{"formula": "USbTe", "sg": "P4/nmm", "xc": "r²SCAN", "formation enthalpy [eV/atom]": -0.96}
{"formula": "lanthanum copper oxide La2CuO4", "sg": "Cmce", "case": "+1.5% [010] uniaxial strain", "xc": "PBEsol", "cell volume per atom [Å^3/atom]": 13.4, "observed": "unstrained La2CuO4 (Cmce): volume = 13.63 Å³/atom (diffraction)"}
{"formula": "Zn4TeSSe2", "sg": "Cm", "case": "+2.4% uniaxial strain along [010], other dimensions held", "xc": "Stillinger-Weber (force field)", "strain energy [meV atom⁻¹]": 5.829, "σ (uniaxial, tension positive) [GPa]": 3.205}
{"formula": "Ag2ZnGa2S5", "sg": "Cm", "xc": "PET-MAD-S 1.6 (machine-learned potential)", "remark": "without LO-TO splitting", "highest-frequency Γ mode without LO–TO splitting [1/cm]": 374}
{"formula": "InScBrI3", "sg": "P1", "xc": "rVV10", "remark": "doubtful: it relaxed to a cell whose proportions differ from the given one's by over 8%", "electron band mass [m_0]": 3.19}
{"formula": "Zr8Nb", "sg": "I4/mmm", "xc": "HSE06", "formation enthalpy [eV/atom]": 0.17}
{"formula": "Nb-Ni compound NbNi5", "sg": "F-43m", "xc": "MACE-MPA-0 (machine-learned potential)", "remark": "without LO-TO splitting", "highest-frequency Γ mode without LO–TO splitting [1/cm]": 400}
{"formula": "In5AlP4Sb2", "sg": "Cm", "case": "-1% [010] uniaxial strain", "xc": "r²SCAN", "cell length a [Å]": 22.27, "cell parameter along the b axis [Å]": 4.242, "c lattice constant [Å]": 7.429, "theoretical density [g/cm^3]": 4.851, "mean nearest-neighbour (NN) spacing [Å]": 2.543, "shortest Sb–X distance (X in the first shell) [Å]": 2.632}
{"formula": "InGa3BP5", "sg": "R3m", "case": "-1.5% equibiaxial strain in (11-20)", "xc": "HSE06", "cell volume per atom [Å^3/atom]": 19.2}
{"formula": "Y3PdNiCuSi3", "sg": "P-6", "case": "+2.4% equibiaxial strain in (0001)", "xc": "CHGNet 0.3.0 (machine-learned potential)", "cell volume per atom [Å^3/atom]": 18.3}
{"formula": "magnesium carbide Mg2C", "sg": "Fm-3m", "case": "+1% [111] uniaxial strain", "xc": "GLLB-SC", "calculated smallest valence-to-conduction band gap at the same k-point [eV]": 2.444}
{"formula": "K6ZnCdH10", "sg": "I-42m", "case": "-2% biaxial strain in the (001) plane", "xc": "PBEsol", "cell volume per atom [Å^3/atom]": 17.1}
{"formula": "indium gallium aluminum nitride In2GaAl2N5", "sg": "I-4m2", "xc": "r²SCAN", "cell volume per atom [Å^3/atom]": 12.5}
{"formula": "Y-Ta-Pb compound YTaPb", "sg": "P4/nmm", "case": "lattice parameters set to YTaGe values", "xc": "HSE06", "electronic DOS in a window of about ±0.2 eV centered on the Fermi energy [states/eV per atom]": 0.646}
{"formula": "Fe-Al compound Fe3Al", "sg": "I4/mmm", "case": "-2% equibiaxial strain in (001)", "xc": "PBEsol", "calculated Eg [eV]": 0.00, "observed": "unstrained Fe3Al (Fm-3m): band gap = 0 eV (metallic, no gap)"}
{"formula": "Ta-Ni compound Ta3Ni4", "sg": "I4/mmm", "xc": "EAM (force field)", "remark": "doubtful: it relaxed to a cell whose proportions differ from the given one's by over 8%", "cell volume per atom [Å^3/atom]": 13.5}